DFT results

ZnWO₄ (I4₁/a) by HSE06 hybrid DFT → cell volume per atom 11.6 Å3/atom [measured: ZnWO4 (P2/c): volume = 11.07 Å³/atom (293 K, diffraction)]
Sr5N2Se2 (C2/m), at 8 GPa by MGGAC (remark: doubtful) → electron effective mass m* 0.51 m_0